First-principles data

MACE-MPA-0 (machine-learned potential) run on orthorhombic H₂HgSiO₄ [Pmc2₁] finished: volume = 9.5 Å³ per atom
DFT-PBEsol run on orthorhombic MnFeNi₂ [Pmm2], -3.6% uniaxial deformation along [100], cell otherwise fixed (remark: doubtful) finished: net moment = 0.98 μB per atom
DFT-PBEsol run on delafossite silver aluminum oxide [R3̄m] finished: density = 6.324 g/cm³, mean distance to the nearest neighbour = 1.962 Å, lattice constant a = 2.882 Å, lattice constant c = 18.27 Å, mean distance from the Ag site to its 2 nearest neighbours = 2.088 Å [measured: a = 2.887, c = 18.316 Å (3-layer polytype, powder XRD)]
DFT-PBEsol run on orthorhombic NbWO₄ [Cmmm], pressure: 6 GPa finished: density of states within about 0.2 eV of the Fermi level = 0.473 states/eV per atom
DFT-PBEsol run on monoclinic Na₄RuIrO₆ [C2], pressure: 6 GPa finished: computed band gap = 0.20 eV
GLLB-SC run on rutile hafnia, pressure: 3 GPa finished: computed band gap = 6.94 eV [measured: HfO2 (phase not stated) at ambient pressure: band gap = 5.8 eV (approximate value)]
PET-OMat-S (machine-learned potential) run on hexagonal InAuTe [P6₃/mmc] finished: energy of formation = -0.15 eV per atom
DFT (LDA) run on trigonal gadolinium scandate [P3m1] finished: volume = 12.1 Å³ per atom [measured: GdScO3 (Pnma): volume = 12.47 Å³/atom (diffraction)]
WC run on yuanjiangite (AuSn), (112̄0) biaxial strain, ε = -1.5% finished: density of states within about 0.2 eV of the Fermi level = 0.330 states/eV per atom, mean Fermi velocity = 11.27 10⁵ m/s, energy relative to the unstrained cell = 4.183 meV/atom, mean in-plane stress, positive in tension = -2.042 GPa
DFT-PBE run on ThCr2Si2-type Co₂ScSi₂ finished: volume = 13.7 Å³ per atom
DFT-PBEsol run on thenardite (sodium sulphate) finished: volume = 12.6 Å³ per atom [measured: volume = 12.67 Å³/atom (diffraction)]
rev-vdW-DF2 run on orthorhombic lead monoxide [Pmn2₁], (010) biaxial strain, ε = +1.5% finished: energy relative to the unstrained cell = 1.491 meV/atom, mean in-plane stress, positive in tension = 1.033 GPa
GFN1-xTB (tight binding) run on GeSi3 [Cm], +2% uniaxial strain along [001], other dimensions held finished: hole mass (harmonic mean over directions) = 0.404 m_e, energy relative to the unstrained cell = 3.190 meV/atom, uniaxial stress, positive in tension = 2.075 GPa
DFT-PBE run on PbZrS3 [Pnma] finished: volume = 25.2 Å³ per atom [measured: volume = 23.63 Å³/atom (diffraction)]
DFT-PBE run on cubic ordered In₀.₇₅Ga₀.₂₅Sb [P4̄3m] (remark: doubtful) finished: shear modulus (Hill average) = 18.27 GPa, Young's modulus (Hill average) = 47.32 GPa, elastic constant C11 = 55.65 GPa, elastic constant C12 = 29.77 GPa, elastic constant C44 = 23.03 GPa, Poisson's ratio (Hill average) = 0.295
PET-OMAD-S (machine-learned potential) run on indium monoselenide, two-dimensional structure, both in-plane lattice constants changed by +1.5% finished: energy relative to the unstrained cell = 3.141 meV/atom, mean in-plane stress, positive in tension = 0.935 N/m